First-principles data

Ce1 Sn3 (Pm-3m) by PBEsol -> isotropic shear modulus 37.4 GPa, isotropic Young's modulus 94.9 GPa, isotropic Poisson's ratio 0.270, elastic constant C11 105 GPa, elastic constant C12 50.8 GPa, elastic constant C13 50.8 GPa; vs expt.: Young's modulus = 69 GPa (nanoindentation), C11 = 81 GPa
L12 NbRh3 by LAK -> isotropic shear modulus 138 GPa, isotropic Young's modulus 346 GPa, isotropic Poisson's ratio 0.252, elastic constant C11 369 GPa, elastic constant C12 165 GPa, elastic constant C13 165 GPa